First-principles data

HSE gives Ag4Zn4AlGa3Te12 (P1) a calculated band gap of 1.02 eV. HSE gives a (11-20)-oriented surface of TaFeB4 (P6/mmm) (9.3 Å thick) a calculated band gap of 0.00 eV. GGA-PBEsol predicts that the (110) surface of Ti3MnPd4 (P4/mmm) (8.7 Å film) has a calculated band gap of 0.00 eV. DFT-LDA predicts that a (11-20)-oriented surface of LiAgC2 (P-6m2) (5.6 Å thick) has a calculated band gap of 1.84 eV. GGA-PBEsol predicts that In2Al3GaP6 (Cm) has a calculated band gap of 0.45 eV. r²SCAN predicts that the (010) surface of HgZn4S3Se2 (Imm2) (7.9 Å film) has a calculated band gap of 1.85 eV. DFT-LDA gives BiGaO3 (R-3) a calculated band gap of 3.07 eV. HISS predicts that a (001)-oriented surface of Sr2SiO4 (Fddd) (9.7 Å thick) has a calculated band gap of 5.66 eV. HSE predicts that a (010)-oriented surface of Sn6AsTe3S2 (C2/m) (12.7 Å thick) has a calculated band gap of 0.00 eV. r²SCAN predicts that ilmenite-type CuVO3 (R-3) has a calculated band gap of 0.71 eV. HSE gives the (100) surface of GaB4As5 (Imm2) (3.5 Å film) a calculated band gap of 2.05 eV. HSE gives Ti2Pd2In (P4/mbm) a calculated band gap of 0.00 eV. HSE12s predicts that a (100)-oriented surface of Ti2BN (Cmcm) (6.2 Å thick) has a calculated band gap of 0.00 eV. HSE gives the (11-20) surface of YScPd4Sn2 (R-3m) (9.3 Å film) a calculated band gap of 0.00 eV. HSE06+D3 predicts that a 2D sheet of Al2Se5 (C2/m) (number of layers: 2) has a calculated band gap of 2.31 eV. r²SCAN gives Hf4Zr4Ir4Co3Ni (P-43m) (remark: not the ground state) a calculated band gap of 0.00 eV. HSE gives the (110) surface of TiMo2 (I4/mmm) (11.0 Å film) a calculated band gap of 0.00 eV. r²SCAN predicts that Mn6Co5Ni (Immm) has a calculated band gap of 0.00 eV. HSE gives a (100)-oriented surface of Fe5Ni7 (C2/m) (10.5 Å thick) a calculated band gap of 0.00 eV. optPBE-vdW predicts that Cu4Zn2Sn2SeS3Te4 (Cm) has a calculated band gap of 0.00 eV. HSE predicts that the (001) surface of Mg2YGa4 (C2/c) (11.5 Å film) has a calculated band gap of 0.00 eV. Experiment gives LiAlSe2 (Pna21) a band gap of 3.6 eV (powder, optical band gap). HSEsol predicts that LiAlSe2 (Pna2_1) has a calculated band gap of 4.06 eV. PBEsol+D3(BJ) gives CsKO (C2/m) a calculated band gap of 0.70 eV. r²SCAN gives Rb2NaYCl6 (Fm-3m) a calculated band gap of 5.67 eV. r²SCAN predicts that Ba2Ru2AsPF2 (Imma) has a calculated band gap of 0.00 eV. HSEsol gives a (10-10)-oriented surface of Mg3Pt2PdGa3 (P-62m) (12.0 Å thick) a calculated band gap of 0.00 eV. HSE03 gives a (100)-oriented surface of InGa2As2Sb (Imm2) (8.4 Å thick) a calculated band gap of 1.34 eV. HSE gives the (101) surface of MgIn2Po4 (I-42m) (11.4 Å film) a calculated band gap of 1.14 eV. WC gives a (11-20)-oriented surface of Ti2PtCuAl2 (P-6m2) (4.3 Å thick) a calculated band gap of 0.00 eV. Measurements on bulk BaZnOS (orthorhombic) find a band gap of 3.9 eV. GGA-PBEsol gives a (11-20)-oriented surface of BaZnOS (P3m1) (4.0 Å thick) a calculated band gap of 2.62 eV. HSE gives a (110)-oriented surface of Ir2PtNiAl4 (P4mm) (10.4 Å thick) a calculated band gap of 0.00 eV. GGA-PBEsol gives a (110)-oriented surface of Rh2AgSi (P4/mmm) (4.0 Å thick) a calculated band gap of 0.00 eV.